[SCAN+rVV10] PtPd6Au2 (space group No. 12), (100) surface plane, t_film = 8.3 Å: work function = 5.18 eV
[r2SCAN+SOC] Bi2CuO4 (space group No. 139), (100) surface plane, t_film = 3.9 Å: work function = 4.73 eV [lab value: Bi2CuO4 (P4/ncc): work function 5.79 eV (film, UPS secondary-electron cutoff)]
[BLYP] Y5Ag (space group No. 123), (110) surface plane, t_film = 10.0 Å: work function = 1.84 eV
[r2SCAN meta-GGA] U2N2Te (space group I4/mmm), (101) surface, 3.7 Å film: work function = 2.43 eV
[HSE06 hybrid DFT] YRh2Ga2, slab model of the (100) surface, ≈8-Å-thick layer with the outermost Ga substituted by Ge, indices in the ordered crystal's lattice basis: work function = 4.11 eV
[HSEsol] Fe3Ir8, slab model of the (100) surface, ~8 Å thick ({510} of the parent cubic lattice), outermost Ir replaced by Rh (remark: doubtful): work function = 4.90 eV
[HSEsol] Au2Ag3 (space group No. 43), (100) surface plane, t_film = 9.7 Å: work function = 4.78 eV
[GGA-PBEsol] CrMo2CN2 (space group No. 187), (11-20) surface plane, t_film = 7.0 Å: work function = 4.46 eV
[r2SCAN meta-GGA] Zr2InN (space group No. 63), (001) surface plane, t_film = 4.6 Å: work function = 3.43 eV
[HSE06 hybrid DFT] Pt, (10-10) film, about 10 Å thick, with Ir for the outermost Pt: work function = 5.71 eV
[r2SCAN meta-GGA] Sc2HfB6 (space group P6/mmm), (10-10) surface, 9.4 Å film: work function = 3.75 eV
[r2SCAN+SOC] WPt2 (space group No. 63), (001) surface plane, t_film = 9.0 Å: work function = 5.38 eV
[HSE06 hybrid DFT] BaScSn (space group No. 129), (100) surface plane, t_film = 9.9 Å: work function = 2.94 eV
[GGA-PBEsol] LaAg2Al2 (space group No. 139), (100) surface plane, t_film = 6.7 Å: work function = 3.74 eV
[HISS] RhNi3Si2 (space group No. 26), (010) surface plane, t_film = 13.8 Å (remark: doubtful): work function = 4.68 eV
[vdW-DF-cx] SrTiSn3 (space group No. 194), (11-20) surface plane, t_film = 3.5 Å: work function = 4.03 eV
[HSE06 hybrid DFT] YTe2 (space group P4/nmm), (100) surface, 19.7 Å film: work function = 5.48 eV
[GGA-PBEsol] Sc2Pd2Sn (space group No. 166), (0001) surface plane, t_film = 4.9 Å: work function = 2.97 eV
[r2SCAN meta-GGA] ZrNiSi (space group No. 186), (11-20) surface plane, t_film = 8.0 Å: work function = 4.07 eV
[vdW-DF-cx] TiCoAs (space group No. 62), (010) surface plane, t_film = 7.3 Å: work function = 4.44 eV
[DFT-LDA] Ag2Sn, (100) film, about 7 Å thick, with Bi for the outermost Sn: work function = 4.58 eV
[MS0] Ti3WRu2 (space group No. 123), (110) surface plane, t_film = 4.3 Å: work function = 4.14 eV
[r2SCAN meta-GGA] ZrTaC2, slab model of the (010) surface, thickness ~9 Å, Mo replacing the outermost Ta atoms: work function = 3.47 eV
[DFT-LDA] CsCuAs (space group No. 12), (010) surface plane, t_film = 6.2 Å: work function = 3.28 eV
[HSE12] Fe5Pt2Pd2Ni (space group P4mm), (110) surface, 5.6 Å film: work function = 4.53 eV
[r2SCAN meta-GGA] Co2PtNiCu4 (space group No. 156), (11-20) surface plane, t_film = 5.1 Å: work function = 4.58 eV
[GGA-PBEsol] Pt2NiCuAl6 (space group No. 156), (11-20) surface plane, t_film = 8.3 Å: work function = 4.80 eV
[rev-vdW-DF2] Ti3Rh (space group No. 63), (001) surface plane, t_film = 17.5 Å: work function = 4.36 eV
[r2SCAN meta-GGA] Mg2YAu (space group No. 63), (001) surface plane, t_film = 12.0 Å: work function = 3.25 eV
[MS-B86bl] Sc3SeS2 (space group Immm), (001) surface, 22.2 Å film: work function = 2.75 eV
[HSE06 hybrid DFT] BaPd2Ga (space group No. 166), (11-20) surface plane, t_film = 8.8 Å: work function = 3.04 eV
[r2SCAN+D3(BJ)-ATM] BaAu2SnSb (space group I-4m2), (100) surface, 9.4 Å film: work function = 3.68 eV